GFN1-xTB (tight binding) predicts that spinel Ga2ZnO4 (at 3 GPa) has a mean atomic volume of 11.3 A^3/atom.
SOGGA predicts that Al2ZnAuLa (I-4m2) has a mean atomic volume of 19.9 A^3/atom.
OFR2 predicts that ZrGeSb (P4/nmm) has a mean atomic volume of 20.8 A^3/atom.
MS-B86bl predicts that WO2 (Fm-3m) has a mean atomic volume of 10.0 A^3/atom. Measurements on WO2 (P21/c) find a volume of 11.09 Å³/atom (diffraction).
PBEsol gives Ta2Ca4O9 (P63/m) a mean atomic volume of 13.7 A^3/atom.
PET-MAD-S 1.6 (machine-learned potential) predicts that AlIn2AgF6 (Fm-3m) has a mean atomic volume of 15.2 A^3/atom.
r²SCAN predicts that PdCuAs (P4/nmm) has a mean atomic volume of 14.9 A^3/atom.
PBEsol gives KCsGeCl6 (F-43m) a mean atomic volume of 27.7 A^3/atom.
PBEsol gives Cd2RbBO3Br2 (R32) a mean atomic volume of 26.8 A^3/atom.
r²SCAN gives CuAgGaBO4 (I-4) a mean atomic volume of 10.4 A^3/atom.
r²SCAN predicts that In2NaCl3 (C2/m) has a mean atomic volume of 28.6 A^3/atom.
HSE06 gives PbFe (Cmmm) a mean atomic volume of 21.6 A^3/atom.
PBEsol gives Ga2Cu4Y (I4/mmm) a mean atomic volume of 14.4 A^3/atom.
LDA predicts that Zn5Mg (R32) has a mean atomic volume of 14.6 A^3/atom.
r²SCAN gives InHf2N (P63/mmc) (+3% biaxial strain in the (11-20) plane) a mean atomic volume of 17.5 A^3/atom.
SevenNet-l3i5 (machine-learned potential) predicts that Mg6NPSb2 (Fm-3m) has a mean atomic volume of 19.8 A^3/atom.
r2SCAN+rVV10+SOC gives LuBa2PO6 (Fm-3m) (+1.6% biaxial strain in the (001) plane) a mean atomic volume of 12.7 A^3/atom.
GAM gives Hg4Zn2S3Se3 (P3m1) a mean atomic volume of 27.8 A^3/atom.
HSE06 gives TiAgGa (P4/nmm) a mean atomic volume of 16.6 A^3/atom.
PBEsol gives Zr2Hf2CN3 (Cmmm) a mean atomic volume of 11.8 A^3/atom.
PET-MAD-S 1.6 (machine-learned potential) gives ZrCaF6 (C2/m) a mean atomic volume of 19.4 A^3/atom.
MACE-MPA-0 (machine-learned potential) gives NbPd6Ga (P4/mmm) a mean atomic volume of 15.5 A^3/atom.
PBEsol predicts that Al2GaScN4 (Cmmm) (at 12 GPa) has a mean atomic volume of 9.0 A^3/atom.
r²SCAN predicts that La2Y2PSbBi2 (P2/m) (-2.4% biaxial strain in the (100) plane) has a mean atomic volume of 30.7 A^3/atom.
PET-MAD-S 1.6 (machine-learned potential) gives SnPb2Ba3S6 (C2) a mean atomic volume of 30.2 A^3/atom.
MACE-MPA-0+D3(BJ) (machine-learned potential) predicts that Zn2AgCuRb2Se4 (C2/m) (-1.6% uniaxial strain along [100]) has a mean atomic volume of 26.2 A^3/atom.
PBEsol gives GaScCa (P63/mmc) a mean atomic volume of 22.8 A^3/atom.
LAK gives Zr3ScC (Pm-3m) a mean atomic volume of 20.7 A^3/atom.
PBEsol predicts that InAg2La (Fm-3m) has a mean atomic volume of 22.4 A^3/atom. Experimentally, it has a volume of 22.90 Å³/atom (diffraction).
r²SCAN predicts that ZnMgCsBO3Br2 (R3) has a mean atomic volume of 25.2 A^3/atom.
EAM (force field) gives MgAgAl (Imma) a mean atomic volume of 18.8 A^3/atom.
GAM predicts that Cu2Y2Zn2As3P (Cm) has a mean atomic volume of 19.9 A^3/atom.